Simulation summary

1. orthorhombic lead scandium tantalum oxide (Pb2ScTaO6) (Pmm2): PBE computed minimum vertical band gap 2.653 eV
2. trigonal ordered GaAs0.5Sb0.5 (P3m1): PBEsol0 (remark: doubtful: the run may have ended in a false, metastable or unconverged electronic or spin state) computed minimum vertical band gap 0.702 eV [experiment: GaAs0.5Sb0.5 (alloy, F-43m): band gap = 0.81 eV]
3. cubic barium difluoride (Fm-3m), biaxially strained by -3% in the (110) plane, cell otherwise fixed: HSE06@PBE computed minimum vertical band gap 8.984 eV [experiment: unstrained BaF2 (fluorite, Fm-3m): smallest direct gap = 11.0 eV (single crystal, Γ15-Γ1 interband transition, above exciton peak, reflection spectra)]
4. Ge3Si3N8 (P-6), -3% biaxial strain in the (0001) plane, other dimensions held: HSE06@PBE computed minimum vertical band gap 5.210 eV
5. monoclinic GaAl2BP4 (Pm), biaxially strained by +2% in the (001) plane, cell otherwise fixed: HSE06@PBE computed minimum vertical band gap 1.682 eV
6. germanium(II) telluride (GeTe), sheet: HSE06 computed minimum vertical band gap 0.985 eV
7. germanous oxide (GeO), sheet: PBE computed minimum vertical band gap 2.183 eV
8. beta-tridymite silicon(IV) oxide: PBE+D3(BJ) computed minimum vertical band gap 5.401 eV [experiment: SiO2 (P42/mnm): optical gap = 8.75 eV (single crystal, 290 K, optical absorption threshold)]
9. rhombohedral Sc3GaO6 (R3), under biaxial strain of +3% in the (11-20) plane: PBEsol0 computed minimum vertical band gap 6.768 eV
10. trigonal ordered Mg0.25Zn0.75O (P3m1), under biaxial strain of +2% in the (0001) plane: rSCAN computed minimum vertical band gap 1.719 eV [experiment: Mg0.25Zn0.75O (alloy, P63mc): band gap = 3.83 eV (film, optical absorption)]
11. Cd6S3SeTe2 (Pmm2): GLLB-SC computed minimum vertical band gap 1.383 eV
12. wurtzite ZnO (P63mc), +2% uniaxial strain along [1-100], other dimensions held: HSE06@PBE computed minimum vertical band gap 2.615 eV [experiment: unstrained ZnO (wurtzite, P63mc): band gap = 3.37 eV (bulk)]
13. Y2O3 (R3m): HSE06 computed minimum vertical band gap 4.585 eV [experiment: Y2O3 (bixbyite, Ia-3): band gap = 5.5 eV]
14. ScSbSeTe2, sheet: optB88-vdW computed minimum vertical band gap 0.975 eV
15. rhombohedral BaMgSe2 (R-3m), pressurized to 6 GPa: HSE06@PBE computed minimum vertical band gap 3.137 eV
16. trigonal WMoSSe3 (P3m1), biaxially strained by +3% in the (0001) plane, cell otherwise fixed: HSE06@PBE computed minimum vertical band gap 1.459 eV
17. MoTe2, sheet, +6% biaxial strain in its plane: GLLB-SC computed minimum vertical band gap 0.953 eV
18. In2Al3BN6 (Cm): PBE0 computed minimum vertical band gap 3.577 eV
19. rhombohedral Li2CdZnP2 (R3m), under biaxial strain of +2% in the (0001) plane: rSCAN computed minimum vertical band gap 1.334 eV
20. monoclinic InAl3NAs3 (Cm), under biaxial strain of +1% in the (001) plane: r²SCAN computed minimum vertical band gap 0.912 eV
21. tetragonal Pb2HfSnO6 (P4/mmm): PBE computed minimum vertical band gap 2.214 eV
22. rhombohedral MgZnSn2O6 (R3), cell parameters taken from CdZnSn2O6: HSE06 computed minimum vertical band gap 3.300 eV
23. orthorhombic Rb2NiTe2 (Immm), [100]–[010] shear strain: +3%: HSEsol computed minimum vertical band gap 2.124 eV
24. Y2InGaS6 (P-6m2), at 3 GPa: HSE06@PBE computed minimum vertical band gap 1.401 eV
25. monoclinic In2GaAl3N6 (Cm), under biaxial strain of -2.25% in the (001) plane: HSE06@PBE computed minimum vertical band gap 2.939 eV
26. germanium(II) sulfide (GeS), sheet: vdW-DF-C09 computed minimum vertical band gap 1.568 eV
27. InAl3N4 (P3m1): HSE06 computed minimum vertical band gap 2.595 eV
28. monoclinic YScGa4N6 (Cm): B3LYP computed minimum vertical band gap 4.367 eV
29. ScGaAl2O6 (R3): GW (G₀W₀@PBE) computed minimum vertical band gap 6.641 eV
30. cubic dicopper sulfide (Cu2S) (Pn-3m): HSE06 computed minimum vertical band gap 2.101 eV [experiment: Cu2S (monoclinic low chalcocite, P21/c): smallest direct gap = 1.47 eV (nanostructure, film, UV-visible reflectance)]
31. trigonal ordered Ga0.5Al0.5N (P3m1), pressurized to 7.5 GPa: HSE06@PBE computed minimum vertical band gap 4.403 eV
32. trigonal barium dichloride (BaCl2) (P-3m1): HSE06 computed minimum vertical band gap 6.265 eV